Crystal, Symmetry, Method, B_0 [GPa], experimental value
Be₃Al₂Si₆O₁₈ beryl, -, r²SCAN, 186, "bulk modulus = 170 GPa (beryl, single crystal, isothermal, single-crystal XRD compression)"
triclinic CoTa₉O₂₄, P1, r2SCAN+rVV10, 174, -
tetragonal MgMn₄S₅, I4/mmm, r²SCAN, 83, -
Re3Ir, P63/mmc, r²SCAN, 386, -
alpha-PbO2-type IrO₂, -, GGA-PBEsol, 265, -
SmCuO3, R-3c, r2SCAN+U, 186, -
monoclinic TiTa₂Nb₃Sn₂, C2, r²SCAN, 166, -
ZnBe2O3, Cmc21, r²SCAN, 197, -
BeSi2B2, I-42d, r²SCAN, 156, -
trigonal LiGaSi₂SeS, P-3m1, r2SCAN+rVV10, 45, -
trigonal CoFe₃Al₈N₁₂, P3m1, r²SCAN, 192, -
TiGe2O6, Cmmm, r²SCAN, 243, -
tetragonal Ca₄SnTe₅, I4/mmm, r2SCAN+rVV10, 43, -
hexagonal Na₃HTe, P6₃/mmc, r²SCAN, 25, -
tetragonal CdGa₂SiP₄, I-4, r²SCAN, 85, -
rhombohedral Ni₃Be₂Si₂, R3m, r²SCAN, 185, -
hexagonal LiMg₂Cu₃, P6₃/mmc, r²SCAN, 76, -
tetragonal ZnBe₂Se₃, I-4m2, r2SCAN+rVV10, 76, -
monoclinic Sn₃S₄, C2/m, r2SCAN+rVV10, 40, -
rhombohedral Cs₄CdGa₁₂Sb₆P₄, R-3, r²SCAN, 48, -
cubic ScHfPd₆, Fm-3m, r²SCAN, 179, -
tetragonal CaOs₄B₄, P4₂/n, r²SCAN, 255, -
Si3B3O9N, P-6c2, r²SCAN, 119, -
tetragonal Ac₄AsS₃, I4/mmm, r²SCAN, 74, -
PdUS2, P21/c, r²SCAN, 84, -
Co3Zn, Pm-3m, r²SCAN, 170, -
rhombohedral GeSe, R-3m, r2SCAN+rVV10, 33, GeSe (Pnma): bulk modulus = 37.9 GPa
cubic Ba₄SnP₄, P-43n, r2SCAN+rVV10, 44, -
tetragonal Ni₂(AsO₄)Cl, I4₁/amd, r2SCAN+U, 131, -
orthorhombic LiBa₂UO₄N, Cmme, r²SCAN, 89, -
rhombohedral KCr₇O₁₂, R-3, r²SCAN, 220, -
monoclinic LiNi₄O₅, C2/m, r²SCAN, 188, -